DFT results

Experimentally, Cu (Fm-3m) has a bulk modulus of 142 GPa (fcc). DFT-r2SCAN gives Cu (Fm-3m) a compression modulus of 163 GPa.
DFT-PBE predicts that ordered K0.5Na0.5MgAs (P4mm, No. 99) (biaxial ε_∥ = +1.5%, (100) plane) has a hole conductivity effective mass (directional harmonic mean) of 0.275 m_e, a strain-induced change in total energy of 2.159 meV atom⁻¹ and a mean in-plane stress σ_∥ (positive = tensile) of 0.897 GPa.
HSE06@PBE gives GaTaO4 (gallium tantalate) (P3121, No. 152) a calculated smallest valence-to-conduction band gap at the same k-point of 6.534 eV.
As measured, unstrained BP (zinc blende, F-43m) has a highest zone-centre phonon of 794 cm⁻¹ (300 K, Raman scattering). GFN1-xTB (tight binding) gives zinc-blende BP (F-43m) (-3% uniaxial strain along [110], other dimensions held) (remark: without LO-TO splitting) a highest phonon wavenumber at q = 0 (without LO–TO splitting) of 822 cm⁻¹.
PBE+D3(BJ) predicts that Mo4Se3Te5 (Pm) has a min. Te–1NN distance of 2.690 Å and a maximum distance from Te to its first-shell neighbors of 2.802 Å.
DFT-r2SCAN gives ordered Mg0.5Hg0.5Te (R3m, No. 160) a lowest zone-centre optic mode frequency (negative when imaginary) of 27.93 cm⁻¹.
DFT-PBEsol gives the barium lead titanium oxide BaPbTi2O6 (Pmm2, No. 25) a ρ of 7.044 g cm⁻³, an average nearest-neighbor distance of 2.038 Å, a length of lattice vector a of 3.927 Å, a unit-cell edge length b of 7.843 Å, a length of lattice vector c of 4.105 Å and a ⟨d_NN⟩ (Ti site, 6-fold coordination) of 2.002 Å.
DFT-PBEsol predicts that GaBP2 (P3m1) (remark: doubtful: the gap is so narrow that the bands may be inverted) has a hole conductivity effective mass (directional harmonic mean) of 0.320 m_e.
DFT-PBE gives a sheet of Zn2ClBr3 an average nearest-neighbor distance of 2.578 Å, a thickness between the outermost atoms of 3.166 Å, a length of lattice vector a of 3.755 Å, a unit-cell edge length b of 12.92 Å and a ⟨d_NN⟩ (Zn site, 6-fold coordination) of 2.607 Å.
DFT (LDA) gives Sc2Al3BN6 (Cm, No. 8) a CBM effective mass of 1.33 m_e.
revPBE gives the nickel arsenide Ni3As (P63/mmc, No. 194) (remark: doubtful: it includes the strain energy of another functional's geometry) a formation energy from the elements of -0.1 eV atom⁻¹.
rSCAN gives a two-dimensional crystal of tin platinum sulfide SnPtS4 a VBM depth below vacuum of 6.4 eV.
DFT (LDA) predicts that SbNbSe4 (P-6m2) has a mean atomic volume of 22 Å³/atom.
In experiments on HfSiO4 (amorphous), the band gap is 6.0 eV. HSE06+D3(BJ) gives HfSiO4 (hafnium orthosilicate) (F-43m, No. 216) a calculated band gap of 6.3 eV.
DFT-r2SCAN predicts that InAlO3 (R-3c) (on the lattice of YAlO3) has a calculated smallest valence-to-conduction band gap at the same k-point of 2.538 eV.
TPSS predicts that Nb2W2As3P5 (Cm) (+2% uniaxial strain along [010]) (remark: doubtful: the average over energy may be far from the value at the Fermi level itself, and can even change the other way) has a DOS within ~0.4 eV of E_F of 0.318 states/eV per atom.
Measurements on unstrained K6ZnS4 (P63mc) find a = 9.779, c = 7.623 Å (powder X-ray diffraction). DFT-PBEsol gives the potassium zinc sulfide K6ZnS4 (P63mc, No. 186) (-0.75% uniaxial deformation along [11-20]) a length of lattice vector a of 9.703 Å, a length of lattice vector c of 7.594 Å, a ρ of 2.308 g cm⁻³, an average nearest-neighbor distance of 2.791 Å, a min. Zn–1NN distance of 2.393 Å and a maximum distance from Zn to its first-shell neighbors of 2.403 Å.
DFT-PBEsol predicts that Zr8Mo4CN3 (P-3m1, No. 164) (at p = 4 GPa) has a mean atomic volume of 15 Å³/atom.
PET-OMat-S (machine-learned potential) predicts that YCoS3 (Pm-3m) has a compression modulus of 90 GPa.
r²SCAN+D3(BJ) gives Cs2SiF6 (cesium fluorosilicate) (Fm-3m, No. 225) (-2% uniaxial deformation along [111]) a static relative permittivity of 5.
DFT-PBEsol predicts that the tin tungsten oxide SnWO5 (Pm, No. 6) (shear strain of +1.5% between the [001] and [010] directions) (remark: doubtful: the cells may differ in a second way, such as a distortion that only some of them made, so their differences needn't come from the stated change) has a strain-induced change in total energy of -0.947 meV atom⁻¹.
DFT-PBEsol predicts that Lu2YAlO6 (I4/m) (on the lattice of Lu2ScAlO6) (remark: doubtful) has a hole conductivity effective mass (directional harmonic mean) of 1.692 m_e.
HSE06@PBE gives Li5Cl4Br (Immm) (+2.4% biaxial strain in the (010) plane, other dimensions held) a calculated band gap of 6.6 eV.
DFT-r2SCAN predicts that the tantalum titanium nitride TaTiN (P4/nmm, No. 129) has a DOS within ~0.2 eV of E_F of 0.788 states/eV per atom.